Calculated properties

We ran GGA-PBEsol on alpha-Nb2C [Pnma] (+0.75% biaxial strain parallel to (001)) and found that its average volume per atom is 13.8 Å3/atom.
We ran PET-OMat-S (machine-learned potential) on Ni3Pd2Fe4Mn [P4mm] ([100] axis strained uniaxially by +2.25%) and found that its average volume per atom is 12.6 Å3/atom.
When Ge2SnSiO8 [Pm] is calculated with PET-OMat-S+D3(BJ) (machine-learned potential), the average volume per atom is 9.8 Å3/atom.
We ran GGA-PBE on ordered Ga0.75Al0.25N [Pm] and found that its average volume per atom is 11.5 Å3/atom.
We ran GGA-PBE on Cd2Li2NAs [R3m] (at p = 5 GPa) and found that its average volume per atom is 16.0 Å3/atom.
We ran GGA-PBE on CdMn3Se4 [P3m1] (+1.6% biaxial strain in the (0001) plane) and found that its average volume per atom is 27.3 Å3/atom.
We ran PET-MAD-S 1.6 (machine-learned potential) on GeSiCSn [Cm] ([001] axis strained uniaxially by +1.5%) and found that its average volume per atom is 18.5 Å3/atom.
We ran GGA-PBEsol on ZrMg [R-3m] and found that its average volume per atom is 21.7 Å3/atom.
We ran LDA on In2BSbAs2 [Imm2] (-1.5% biaxial strain parallel to (001)) and found that its average volume per atom is 23.6 Å3/atom.
We ran SevenNet-l3i5+D3(BJ) (machine-learned potential) on β-GaSe [P63/mmc] and found that its average volume per atom is 24.6 Å3/atom. When it is measured, the volume is 24.13 Å³/atom (diffraction).
When AlNi2Ti2Sb [R3m] is calculated with PET-OMat-S (machine-learned potential), the average volume per atom is 16.5 Å3/atom.
We ran PET-OMat-S (machine-learned potential) on MnZn [Pm-3m] and found that its average volume per atom is 13.6 Å3/atom. In experiments on it, the volume is 14.47 Å³/atom (diffraction).
We ran GGA-PBEsol on Zn2CdMg2O5 [Imm2] and found that its average volume per atom is 12.6 Å3/atom.
When TaFeO2S2 [P2/m] is calculated with GGA-PBEsol, the average volume per atom is 14.5 Å3/atom.
We ran r²SCAN+rVV10 on Ru3PtGeSi3 [Pm] and found that its average volume per atom is 14.0 Å3/atom.
We ran PET-MAD-S 1.6 (machine-learned potential) on c-Na3SbS4 and found that its average volume per atom is 22.9 Å3/atom. As measured, Na3SbS4 (P-421c) has a volume of 23.39 Å³/atom (diffraction).
We ran PET-OMat-S (machine-learned potential) on Al2Ga2B3As7 [I-4m2] and found that its average volume per atom is 19.2 Å3/atom.
When CuYLaS4 [I4mm] (at p = 20 GPa) is calculated with PET-MAD-S 1.6 (machine-learned potential), the average volume per atom is 17.3 Å3/atom.
When TiHf2GeO8 [P2] ([001] axis strained uniaxially by +1.5%) is calculated with PET-MAD-S 1.6 (machine-learned potential), the average volume per atom is 12.5 Å3/atom.
When MoCsF3 [Pm-3m] is calculated with PET-OMat-S (machine-learned potential), the average volume per atom is 19.4 Å3/atom.
We ran EAM (force field) on Ag2Au [P-3m1] and found that its average volume per atom is 16.9 Å3/atom.
We ran SevenNet-0 (machine-learned potential) on Ca3FeN3 [P63/m] (-0.5% biaxial strain in the (0001) plane) and found that its average volume per atom is 15.9 Å3/atom.
When ordered Sc0.75In0.25N [P2_1/m] is calculated with SevenNet-l3i5+D3(BJ) (machine-learned potential), the average volume per atom is 11.6 Å3/atom.
We ran CHGNet 0.3.0 (machine-learned potential) on 2H-SiC [P6_3mc] (-0.75% biaxial strain parallel to (10-10)) and found that its average volume per atom is 10.4 Å3/atom. As measured, unstrained SiC (P63mc) has a volume of 10.34 Å³/atom (diffraction).